Simulation summary

With r²SCAN, we obtain for xenotime-type scandium orthophosphate (+0.8% uniaxial strain along [100]) a mean atomic volume of 10.6 Å³ per atom. When unstrained ScPO4 (I41/amd) is measured, the volume is 10.43 Å³/atom (diffraction).
With HSE06+D3, we obtain for AsOFCl2 (P21/c) (at 2 GPa) a mean atomic volume of 20.7 Å³ per atom.
With MS-B86bl, we obtain for Cu3InS6 (Cmmm) a mean atomic volume of 18.5 Å³ per atom.
Calculations on Tl3MnCl5 (I4/mcm) with HISS yield a mean atomic volume of 29.4 Å³ per atom.
Calculations on MoPd4 (I4/m) (+2% biaxial strain in the (001) plane) with GGA-PBEsol yield a mean atomic volume of 14.7 Å³ per atom.
Calculations on CaLaNi4As4 (P4/mmm) with r²SCAN yield a mean atomic volume of 16.9 Å³ per atom.
Calculations on KO3U (Pm-3m) with SevenNet-l3i5 (machine-learned potential) yield a mean atomic volume of 16.2 Å³ per atom.
With PET-MAD-S 1.6 (machine-learned potential), we obtain for hexagonal tungsten monocarbide (-1.2% uniaxial strain along [1-100]) a mean atomic volume of 10.5 Å³ per atom. When unstrained WC (P-6m2) is measured, the volume is 10.38 Å³/atom (diffraction).
With GGA-PBEsol, we obtain for URhIn (P-62m) (+0.5% biaxial strain in the (0001) plane) a mean atomic volume of 20.1 Å³ per atom.
Calculations on Ag4MgTi (Cmmm) with r²SCAN yield a mean atomic volume of 17.1 Å³ per atom.
Calculations on CoCuRu2W4 (Amm2) (+1% uniaxial strain along [001]) with r²SCAN yield a mean atomic volume of 14.2 Å³ per atom.
Calculations on La8Y2Sb2SeS3 (C2/m) with HISS yield a mean atomic volume of 30.7 Å³ per atom.
Calculations on RuV10 (C2/m) (+1% biaxial strain in the (001) plane) with r²SCAN yield a mean atomic volume of 13.3 Å³ per atom.
Calculations on NbPt2 (Immm) with r²SCAN yield a mean atomic volume of 15.8 Å³ per atom. Measurements on it find a volume of 15.60 Å³/atom (diffraction).
With PET-OMat-S (machine-learned potential), we obtain for Ca2PdGa3Al4 (P-4m2) a mean atomic volume of 20.0 Å³ per atom.
With GGA-PBEsol, we obtain for BaCaO7V2 (C2) a mean atomic volume of 16.0 Å³ per atom.
With r²SCAN, we obtain for GdRbTe2 (R-3m) a mean atomic volume of 38.3 Å³ per atom.
Calculations on Cd2MgSe3 (Immm) with SCAN+rVV10 yield a mean atomic volume of 22.0 Å³ per atom.
Calculations on As4Ga3In2Sb (I-4m2) (+2% uniaxial strain along [100]) with r²SCAN yield a mean atomic volume of 26.4 Å³ per atom.
With r²SCAN, we obtain for PtPdHgIn (Pmmm) a mean atomic volume of 17.6 Å³ per atom.
Calculations on ilmenite-type magnesium metagermanate with GGA-PBEsol yield a mean atomic volume of 9.8 Å³ per atom. In the lab, MgGeO3 (R-3) shows a volume of 9.67 Å³/atom (diffraction).
Calculations on Al3GaN4 (R3m) with vdW-DF yield a mean atomic volume of 11.2 Å³ per atom.
Calculations on Pt4Fe4Ga (I4/mmm) with r²SCAN yield a mean atomic volume of 13.9 Å³ per atom.
With r²SCAN, we obtain for PbCdSn2Se4 (P2/m) a mean atomic volume of 26.8 Å³ per atom.